Calculations on Mn3Pt in Pm-3m with GGA-PBEsol (remark: not the ground state) yield a spin polarisation near the Fermi level of 15.67 % and a largest spin moment on one atom of 0.544 μB. Experiment gives it an ordered moment of 3 μB (for Mn, give or take 0.3, at 77 K, by neutron diffraction, on a powder).

Calculations on AlIn3Sb4 in P-43m with WC yield a lowest optical phonon at the zone centre (negative if imaginary) of 37.18 cm⁻¹.

With PET-MAD-S 1.6 (machine-learned potential), we obtain for HfSi8Ti7 in Pmmm (remark: without LO-TO splitting) a highest zone-center phonon of 393 cm⁻¹.

Calculations on NiFe in P-6m2 with r²SCAN yield a formation energy of 0.02 eV per atom.

Calculations on Ge4PbSe2Te3 in I4mm with DFT-LDA yield a formation energy of -0.12 eV per atom.

With GGA-PBEsol, we obtain for NiRu5Ti4 in P4/mmm a lattice constant a of 3.053 Å, a lattice constant c of 14.74 Å, a density of 9.129 g/cm³, a mean distance to the nearest neighbour of 2.594 Å, a shortest distance from Ru to its first shell of neighbours of 2.546 Å and a longest distance from Ru to its first shell of neighbours of 3.053 Å.

Calculations on BGaN2 in P-62m (under an applied pressure of 0.5 GPa) with r2SCAN+rVV10 yield a change in volume of -1.105 %.

With r2SCAN+D3(BJ), we obtain for I-AuBr in I41/amd (+1.2% shear strain between [001] and [100]) an electron effective mass of 0.20 electron masses.

With GGA-PBEsol, we obtain for Li2O6WZr in R3 (remark: doubtful) an electron effective mass of 1.41 electron masses.

Calculations on Al2BInN4 in Pm with SevenNet-0 (machine-learned potential) yield a volume of 10.7 Å³ per atom.

With GW (G0W0 from PBE), we obtain for beta-quartz-type BeF2 a theoretical band gap of 12.62 eV.

With rev-vdW-DF2, we obtain for PtPdS4 in P2/m a formation energy of -0.41 eV per atom.